DFT results

Ni4AlB4 (space group Immm) by PBE -> mass per unit volume 6.39 g/cm^3, E_hull (compound itself excluded from the hull) 84 meV per atom, cohesive energy (E_coh) 5.50 eV per atom, density of states at the Fermi level 0.27 per eV per atom
La3Co4Ge4 (space group #139), u: 8.5, double counting: fixed, kelvin: 600 by PBEsol+DMFT at 600 K with U = 8.5 eV and a fixed double counting, paramagnetic -> PM-state E_gap (DMFT) 0.0 eV, ratio of the DMFT effective mass to the band mass 1.9, Sommerfeld coefficient γ per formula unit from DMFT 73.0 mJ/(mol K²), largest long-lived local moment along one axis in paramagnetic DMFT 0.5 μ_B, max. local √⟨m_z²⟩ (DMFT) 1.50 μ_B
Gd6CoTe2 (space group #189) by r2SCAN -> mass per unit volume 8.45 g/cm^3, E_hull (compound itself excluded from the hull) 29 meV per atom, cohesive energy (E_coh) 4.43 eV per atom, density of states at the Fermi level 0.83 per eV per atom
Ca3InSb3 (space group Pnma) by r2SCAN -> net magnetic moment μ 0.00 Bohr magnetons per atom
POCl3 (space group #62) by r2SCAN+D4 -> lattice energy 55.0 kJ mol⁻¹
YSc(BO3)2 (space group #148) by r2SCAN -> mass per unit volume 3.83 g/cm^3, E_hull (compound itself excluded from the hull) 11 meV per atom, cohesive energy (E_coh) 7.07 eV per atom
Rb2Pd3S4 (space group #69) by HSE06 -> theoretical band gap 2.14 eV
HgAl2O4 (space group Pnnm) by DD-r2SCANH with spin-orbit coupling -> DD-r²SCANH direct–fundamental gap difference E_g,dir − E_g 0.00 eV
TlSnBr3 (space group #146) by r2SCAN+rVV10 -> net magnetic moment μ 0.00 Bohr magnetons per atom
K2P3 (space group #69) by DD-RSH-CAM -> theoretical minimum direct energy gap less the fundamental gap with the dielectric-dependent range-separated hybrid DD-RSH-CAM 0.00 eV
BaRh2Zn (space group #166), compare: structure by PBE against the same structure -> GGA-PBE energy difference, this structure minus the lower one in the trial report 27 meV per atom
Ni22ZnB6 (space group #225) by PBEsol -> average volume per atom 9.5 Å^3/atom
NaPdSn (space group I-42m) by HSE06 -> theoretical band gap 0.00 eV
beta-trilithium phosphate by GW (G0W0@r2SCAN) -> theoretical band gap 9.90 eV [observed: Li3PO4 (Pnma): optical gap 8.37 eV (single crystal, 78 K, optical absorption edge at K = 100 cm-1)]
sodium tetrafluoroferrate (space group #147) by PBE -> largest atom-resolved magnetic moment 3.87 μ_B, magnetization 0.00 T, magnetic energy difference ΔE = E_other − E_FM (lowest-energy other order) -106 meV per magnetic atom
AcBi2NiNpO9 (space group #4) by r2SCAN+U -> largest atom-resolved magnetic moment 1.64 μ_B, magnetization 0.00 T, magnetic energy difference ΔE = E_other − E_FM (lowest-energy other order) -3 meV per magnetic atom
LiGaSi2N4 (space group #9) by HSE06 -> E_form -0.97 eV per atom
Ce2GdTh5 (space group #107) by r2SCAN -> largest atom-resolved magnetic moment 7.41 μ_B, magnetization 0.00 T, Fermi-level spin polarization magnitude 0.0 %, magnetic energy difference ΔE = E_other − E_FM (lowest-energy other order) -6 meV per magnetic atom
K2NaLaSb2 (space group #115) by r2SCAN -> E_form -0.86 eV per atom
LiAgB2O4 (space group #4) by r2SCAN+rVV10 -> E_form -2.10 eV per atom
α-molybdenum(VI) oxide (space group #62), compare: structure by PBEsol against the same structure -> E − E_ref (PBEsol, ref: lower-energy structure in the trial report) 37 meV per atom
UTeO6 (space group #148) by r2SCAN -> average volume per atom 14.5 Å^3/atom
V-phase Ti4Ni4Si7 by r2SCAN -> E_form -0.72 eV per atom
Be6C2N (space group #139) by r2SCAN -> average volume per atom 6.7 Å^3/atom